Task: estimate the SevenNet-l3i5+D3(BJ) (machine-learned potential) result for Y3In4AlN8 in C222, no. 21.
Answer: average volume per atom 12.9 Å³ per atom

Q: What does r2SCAN give for SnGeSi10 in Pm?
A: The average volume per atom is 21.3 Å³ per atom.

Q: What does r2SCAN give for rock-salt ZrN?
A: The average volume per atom is 12.1 Å³ per atom.
In the lab, ZrN (Fm-3m) shows a volume of 11.99 Å³/atom (diffraction).

Task: estimate the PET-OMat-S (machine-learned potential) result for GeSnC2 in R3m, no. 160.
Answer: average volume per atom 14.8 Å³ per atom

Task: estimate the LDA result for LaYI6 in R3, no. 146.
Answer: average volume per atom 41.1 Å³ per atom

Q: What does r2SCAN give for LiScO2 in P41212, no. 92?
A: The average volume per atom is 12.9 Å³ per atom.

Q: What does r2SCAN+D3(BJ) give for Hf3SnSe2S6 in C2/m, no. 12?
A: The average volume per atom is 23.5 Å³ per atom.

Task: estimate the PBEsol result for Pb2ZrTiO6 in Imm2, no. 44.
Answer: average volume per atom 13.3 Å³ per atom

Q: What does MACE-MPA-0 (machine-learned potential) give for Cu6In3ScGa2O12 in P-31m, no. 162?
A: The average volume per atom is 13.2 Å³ per atom.

Q: What does SevenNet-0 (machine-learned potential) give for Cs3Mg3BrCl8 in Cm?
A: The average volume per atom is 29.3 Å³ per atom.

Task: estimate the SCAN result for CuPt in P4/mmm, no. 123.
Answer: average volume per atom 13.2 Å³ per atom

Q: What does WC give for LaTe in I4/mmm, no. 139?
A: The average volume per atom is 32.8 Å³ per atom.
Experiment gives LaTe (Fm-3m) a volume of 33.32 Å³/atom (diffraction).

Q: What does PBEsol give for rutile RhO2?
A: The average volume per atom is 10.2 Å³ per atom.

Task: estimate the GFN1-xTB (tight binding) result for Al5InAs5P in Cm, no. 8.
Answer: average volume per atom 22.2 Å³ per atom

Task: estimate the rev-vdW-DF2 result for ε-MoO3.
Answer: average volume per atom 12.8 Å³ per atom
When MoO3 (Pnma) is measured, the volume is 12.69 Å³/atom (diffraction).

Task: estimate the PBEsol result for SnCd2Se2Te in P3m1, no. 156.
Answer: average volume per atom 24.9 Å³ per atom